Q: What does DFT-HSE06 give for Cd3MgZn2O6 in P31m?
A: The calculated E_gap is 1.79 eV.

Q: What does DFT-PBE give for La3Ga in Pm-3m?
A: The ρ_calc is 6.677 g/cm³, the mean distance to the closest neighbouring atom is 3.497 Å, the cell parameter a is 4.946 Å and the average distance from the Ga site to its 12 nearest neighbors is 3.497 Å.

Task: estimate the SevenNet-0 (machine-learned potential) result for TaMnPtAl in F-43m.
Answer: formation energy -0.60 eV atom⁻¹

Task: estimate the LDA+U result for MgZnO2 in P3m1 (+0.5% biaxial strain in the (0001) plane).
Answer: calculated minimum direct band gap 2.205 eV
When MgZnO2 (alloy, P63mc) is measured, the band gap is 4.5 eV (film).

Task: estimate the RPBE result for ScLuO3 in P-3m1.
Answer: directionally averaged hole effective mass (harmonic mean) 0.874 mₑ

Task: estimate the DFT-PBE result for PbSiCSn in P3m1 (at a pressure of 4.5 GPa).
Answer: DOS within ~0.4 eV of EF 0.339 states/eV per atom

Q: What does DFT-PBE give for AuAg2Cd in P3m1 (on the lattice of AuAg2In)?
A: The mean distance to the closest neighbouring atom is 2.946 Å and the average distance from the Cd site to its 12 nearest neighbors is 3.035 Å.

Task: estimate the DFT-PBEsol result for CaCu5 in P6/mmm.
Answer: volume 14.4 A^3/atom

Task: estimate the DFT-PBE result for Ca2TiSiO6 in Fm-3m (-1.2% strain applied along the [001] axis).
Answer: strain energy 1.430 meV/atom and uniaxial tensile stress (negative in compression) -3.456 GPa

Q: What does DFT-PBE give for Zn4Sn2SiGeN8 in P1 ((001) in-plane biaxial strain of -3%, no out-of-plane cell relaxation)?
A: The CBM effective mass is 0.17 mₑ.

Q: What does GLLB-SC give for SnSiO4 in C2 (at a pressure of 4.5 GPa) (remark: doubtful)?
A: The directionally averaged hole effective mass (harmonic mean) is 8.621 mₑ.

Q: What does DFT-r2SCAN give for Ge4ScBi3Te10 in Pm (+1.5% biaxial strain in the (001) plane)?
A: The average in-plane normal stress (+ tensile, − compressive) is 1.300 GPa.

Q: What does DFT-r2SCAN give for LiBiSe3 in R-3c (remark: doubtful: it includes the strain energy of another functional's geometry)?
A: The formation energy is -0.27 eV atom⁻¹.

Q: What does PET-MAD-S 1.6 (machine-learned potential) give for Ti2MoN3 in I4/mmm (at a pressure of 16 GPa)?
A: The volume is 9.2 A^3/atom.

Q: What does DFT (LDA) give for rutile CrO2 in P42/mnm (remark: not the ground state)?
A: The calculated E_gap is 0.00 eV.

Task: estimate the non-SCC DFTB (tight binding) result for 24R-SiC in R3m (+2.4% strain applied along the [1-100] axis).
Answer: strain energy 7.618 meV/atom and uniaxial tensile stress (negative in compression) 9.071 GPa